Measurements on unstrained ZnS (F-43m) find a highest zone-centre phonon of 277 cm⁻¹ (Raman scattering at room temperature).
Task: estimate the Stillinger-Weber (force field) result for wurtzite zinc(II) sulfide (space group P6_3mc, hexagonal) (+2.4% uniaxial deformation along [11-20]) (remark: without LO-TO splitting).
Answer: ω_max(Γ) 470 1/cm

In the lab, unstrained C (diamond, Fd-3m) shows a highest zone-centre phonon of 1332 cm⁻¹ (single crystal, Raman).
Q: What does PBE give for C (space group Fd-3m) (+2.4% biaxial strain in the (001) plane) (remark: without LO-TO splitting)?
A: The ω_max(Γ) is 1266 1/cm.

Task: estimate the MACE-MPA-0+D3(BJ) (machine-learned potential) result for ZnSiN2 (zinc silicon nitride) (space group R3m, rhombohedral) (remark: without LO-TO splitting).
Answer: ω_max(Γ) 991 1/cm

Q: What does MACE-MPA-0 (machine-learned potential) give for EuSnN2 (space group P3m1, trigonal) (remark: without LO-TO splitting)?
A: The ω_max(Γ) is 521 1/cm.

Task: estimate the PBE result for ordered Cd0.5Hg0.5S0.5Te0.5 (space group P3m1, trigonal) (remark: without LO-TO splitting).
Answer: ω_max(Γ) 239 1/cm

Q: What does r²SCAN give for perovskite BaZrS3 (space group Pnma) (+1% biaxial strain in the (100) plane) (remark: without LO-TO splitting)?
A: The ω_max(Γ) is 367 1/cm.

Q: What does PET-OMAD-S (machine-learned potential) give for a 2D form of ordered In0.75Ga0.25Se0.75S0.25 (-1.5% in-plane biaxial strain) (remark: without LO-TO splitting)?
A: The ω_max(Γ) is 301 1/cm.

Q: What does PBE give for InAlAsBi (space group Pmm2, orthorhombic) (remark: without LO-TO splitting)?
A: The ω_max(Γ) is 301 1/cm.

Q: What does AM05 give for HfSi (hafnium monosilicide) (space group Cmmm, orthorhombic) (remark: without LO-TO splitting)?
A: The ω_max(Γ) is 322 1/cm.

Q: What does SevenNet-l3i5 (machine-learned potential) give for Sn2RuTaO6 (space group Fm-3m, cubic) (remark: without LO-TO splitting)?
A: The ω_max(Γ) is 815 1/cm.

Task: estimate the PBEsol result for ordered Mg0.25Zn0.75S (space group P3m1, trigonal) (remark: without LO-TO splitting).
Answer: ω_max(Γ) 388 1/cm

Task: estimate the PBEsol result for ordered CdS0.5Se0.5 (space group P-4m2, tetragonal) (under biaxial strain of -3% in the (001) plane) (remark: without LO-TO splitting).
Answer: ω_max(Γ) 264 1/cm

Q: What does PBE give for ordered In0.25Ga0.25Al0.5Sb (space group P-42m, tetragonal) (remark: without LO-TO splitting)?
A: The ω_max(Γ) is 306 1/cm.

Measurements on unstrained MgSiN2 (wurtzite-derived orthorhombic, Pna21) find a highest zone-centre phonon of 1026 cm⁻¹ (powder, Raman).
Task: estimate the r²SCAN result for MgSiN2 (magnesium silicon nitride) (space group R3m, rhombohedral) (using the MgGeN2 cell parameters) (remark: without LO-TO splitting).
Answer: ω_max(Γ) 1001 1/cm

Q: What does PBEsol give for ordered In0.8Al0.2As (space group R3m, rhombohedral) (remark: without LO-TO splitting)?
A: The ω_max(Γ) is 349 1/cm.

Q: What does PBEsol give for Al3P2As (space group Imm2, orthorhombic) (-1.5% uniaxial deformation along [001]) (remark: without LO-TO splitting)?
A: The ω_max(Γ) is 434 1/cm.

When GeTe (R3m) is measured, the highest zone-centre phonon is 127 cm⁻¹ (rhombohedral ferroelectric, Raman scattering).
Q: What does optB88-vdW give for α-GeTe (space group R3m) (remark: without LO-TO splitting)?
A: The ω_max(Γ) is 147 1/cm.

Q: What does PBEsol give for Sc2AlN3 (space group Immm, orthorhombic) (under biaxial strain of +3% in the (001) plane) (remark: without LO-TO splitting)?
A: The ω_max(Γ) is 597 1/cm.

Task: estimate the MACE-MPA-0 (machine-learned potential) result for ordered WNbGe0.5Si3.5 (space group Pm, monoclinic) (remark: without LO-TO splitting).
Answer: ω_max(Γ) 377 1/cm

Task: estimate the PBEsol result for Mg3BiPAs2 (space group P-6m2, hexagonal) (remark: without LO-TO splitting).
Answer: ω_max(Γ) 408 1/cm

Q: What does rev-vdW-DF2 give for HfTe2 (hafnium ditelluride) (space group P-3m1, trigonal) (remark: without LO-TO splitting)?
A: The ω_max(Γ) is 177 1/cm.

Task: estimate the MACE-MPA-0 (machine-learned potential) result for Ga2AlAs3 (space group I-4m2, tetragonal) (remark: without LO-TO splitting).
Answer: ω_max(Γ) 337 1/cm

Q: What does PET-OMat-S (machine-learned potential) give for Na4SrSe2I2 (space group P4/mmm, tetragonal) (remark: without LO-TO splitting)?
A: The ω_max(Γ) is 245 1/cm.

Q: What does PET-OMAD-S (machine-learned potential) give for ordered Hg0.5Mg0.5S (space group Cm, monoclinic) (remark: without LO-TO splitting)?
A: The ω_max(Γ) is 347 1/cm.

Task: estimate the PBE result for InCuAl2O4 (space group P-6m2, hexagonal) (remark: without LO-TO splitting).
Answer: ω_max(Γ) 761 1/cm

Q: What does SevenNet-0 (machine-learned potential) give for Ru2CoIrSi8 (space group R-3m, rhombohedral) (remark: without LO-TO splitting)?
A: The ω_max(Γ) is 336 1/cm.

Task: estimate the LDA result for ordered In0.5Al0.5P0.5Sb0.5 (space group Pmm2, orthorhombic) (-2% uniaxial deformation along [001]) (remark: without LO-TO splitting).
Answer: ω_max(Γ) 375 1/cm

When BaTiO3 (P4mm) is measured, the highest zone-centre phonon is 520 cm⁻¹ (tetragonal perovskite, powder, 300 K, Raman spectroscopy).
Q: What does PBEsol give for tetragonal BaTiO3 (space group P4mm) (remark: without LO-TO splitting)?
A: The ω_max(Γ) is 519 1/cm.

Task: estimate the GFN1-xTB (tight binding) result for a 2D form of NbSSe (+0.75% in-plane biaxial strain) (remark: without LO-TO splitting).
Answer: ω_max(Γ) 320 1/cm

Q: What does MACE-MPA-0 (machine-learned potential) give for RhPd (space group P4/mmm, tetragonal) (-2.4% uniaxial deformation along [110]) (remark: without LO-TO splitting)?
A: The ω_max(Γ) is 190 1/cm.

Task: estimate the PBEsol result for Sc2YAl2N5 (space group R-3m, rhombohedral) (remark: without LO-TO splitting).
Answer: ω_max(Γ) 703 1/cm

Task: estimate the PW91 result for a 2D form of CdSe (cadmium selenide) (remark: without LO-TO splitting).
Answer: ω_max(Γ) 164 1/cm